trigonal ordered CdSe<sub>0.5</sub>Te<sub>0.5</sub> [P3m1], Se<sub>Te</sub><sup>0</sup> defect, vs. pure elements, 36 atoms/cell by DFT-PBEsol → formation energy -0.42 eV
WPt3 [I4/mmm] by DFT-PBE → volume 15.5 Å³/atom
tetragonal La-Ni-In compound La<sub>2</sub>Ni<sub>2</sub>In [P4/mbm], (100) slab, slab thickness = 7.5 Å by DFT-r2SCAN → surface energy 1.10 J/m2
TiPtSe<sub>3</sub>Te, free-standing 2D crystal by DFT-PBE (remark: doubtful) → density of states within about 0.4 eV of the Fermi level 0.228 states/eV per atom
Ba2ZrSnO6 [Fm-3m], neutral Zr vacancy, 40-atom cell by DFT-PBEsol → mean outward shift of the defect site's first shell of neighbours 0.074 Å, largest shift of a host atom 0.158 Å
tetragonal yttrium copper arsenide (YCuAs<sub>2</sub>) [P4/nmm] by DFT-PBEsol → density of states within about 0.4 eV of the Fermi level 0.243 states/eV per atom
monoclinic ordered Sn<sub>0.5</sub>Ge<sub>0.5</sub> [C2/m], Si<sub>Ge</sub> defect, 16.7% Si doping, +4.5% biaxial strain in the (010) plane by DFT-PBE → density of states within about 0.4 eV of the Fermi level 0.428 states/eV per atom
GeSb<sub>2</sub>Te<sub>4</sub>, Vac<sub>Sb</sub><sup>0</sup> defect (site 2 of 2) in a sheet, supercell of 28 atoms by DFT-r2SCAN (remark: doubtful: the moment doesn't fit the electron count, so bands are partly filled on this k-mesh) → net spin moment of the cell 0.778 μB, largest spin moment on one atom 0.119 μB
Ru by DFT-PBEsol → lattice constant a 2.691 Å, lattice constant c 4.241 Å; vs experimental value: a = 2.704, c = 4.282 Å (hcp, 298 K)
rutile MoO<sub>2</sub> [P4<sub>2</sub>/mnm] by RPBE → calculated band gap 0.00 eV
triclinic magnesium zinc cadmium oxide (Mg<sub>10</sub>ZnCdO<sub>12</sub>) [P-1] by SevenNet-0+D3(BJ) (machine-learned potential) → shear modulus (Hill average) 84.99 GPa, Young's modulus (Hill average) 213.8 GPa, highest zone-centre vibration of the computed cell 642.2 cm⁻¹, energy of mixing from Mg5ZnO6 and Mg5CdO6 in the C2/m structure 5.424 meV/atom
cubic ordered Sn<sub>0.125</sub>Si<sub>0.375</sub>Ge<sub>0.5</sub> [P-43m], Al<sub>Sn</sub> defect, 1 of 4 replaced by r2SCAN+rVV10 → calculated widest gap near the Fermi level 0.539 eV, calculated gap between filled and empty levels 0.000 eV
hexagonal Au-Mg compound AuMg<sub>3</sub> [P6<sub>3</sub>/mmc] by DFT-PBE → formation energy -0.37 eV/atom
ScGe2SbS5 [P3m1] by rVV10 → lattice constant a 3.863 Å, lattice constant c 15.47 Å, density 3.924 g/cm³, mean distance to the nearest neighbour 2.657 Å, mean spacing of the layers 15.47 Å
trigonal HfSSe [P3m1] by PET-OMat-S+D3(BJ) (machine-learned potential) → formation energy -1.52 eV/atom
rock-salt HfN [Fm-3m] by PW91 → density of states within about 0.4 eV of the Fermi level 0.297 states/eV per atom
α-Co [P6<sub>3</sub>/mmc] by DFT-PBEsol → volume 10.4 Å³/atom; vs experimental value: volume 11.07 Å³/atom (diffraction)
rhombohedral Sr-Pt-Zn-Ga compound SrPtZnGa [R3m], (11-20) slab, slab thickness = 6.5 Å by r2SCAN+SOC → density of states within about 0.2 eV of the Fermi level 0.367 states/eV per atom
cubic ordered Ge<sub>0.125</sub>Si<sub>0.875</sub> [P-43m] by PBE+D2 → calculated widest gap near the Fermi level 0.395 eV, calculated gap between filled and empty levels 0.395 eV
rhombohedral SiC<sub>3</sub> [R3m], (11-20) slab, slab thickness = 5.6 Å by HSE06@PBE → calculated band gap 1.20 eV
SnSeS, free-standing 2D crystal by DFT (LDA) → mean in-plane Young's modulus of the sheet 67.49 N/m
monoclinic PbSi<sub>3</sub>O<sub>8</sub> [C2], F<sub>i</sub><sup>0</sup> defect, vs. pure elements, 24 atoms/cell by SevenNet-0 (machine-learned potential) → formation energy -0.45 eV
trigonal ordered Mg<sub>0.5</sub>Zn<sub>0.5</sub>Se [P3m1] by HSE06@PBE → calculated smallest direct gap 2.642 eV
orthorhombic Ti<sub>2</sub>Ni<sub>2</sub>GeSi [Pmn2<sub>1</sub>], (100) slab, slab thickness = 7.3 Å by optB88-vdW → density of states within about 0.2 eV of the Fermi level 1.024 states/eV per atom
polar orthorhombic ZrO<sub>2</sub>, (100) slab, slab thickness = 7.9 Å by DFT-PBEsol → electron affinity 3.75 eV; vs experimental value: ZrO2 (phase not stated): electron affinity 2.5 eV
ordered W<sub>0.5</sub>Mo<sub>0.5</sub>Se<sub>2</sub>, free-standing 2D crystal by rev-vdW-DF2 → calculated band gap 1.55 eV
monoclinic Ni-Sn compound Ni<sub>3</sub>Sn<sub>4</sub> [C2/m], (001) slab, slab thickness = 15.0 Å by PET-OMat-S (machine-learned potential) → surface energy 0.85 J/m2
tetragonal strontium hafnium zirconium oxide (Sr<sub>2</sub>HfZrO<sub>6</sub>) [I4/m], (100) slab, slab thickness = 8.6 Å by HSE06@PBE → calculated smallest direct gap 5.289 eV
Li2ZnSi3 [P3m1], (11-20) surface, 8.1 Å film by DFT-PBEsol → density of states within about 0.2 eV of the Fermi level 0.276 states/eV per atom
Mo<sub>3</sub>Se<sub>2</sub>S<sub>4</sub>, free-standing 2D crystal by DFT-HSE06 → ionization energy 6.14 eV
CsGa3 [I-4m2] by DFT-PBEsol (remark: doubtful: it includes the strain energy of another functional's geometry) → formation energy -0.24 eV/atom
tetragonal Cu-Zn compound Cu<sub>2</sub>Zn [I4/mmm], O<sub>i</sub><sup>0</sup> defect, vs. pure elements, 27 atoms/cell by PBE+D3 (remark: doubtful: it includes the strain energy of another functional's geometry) → formation energy 0.37 eV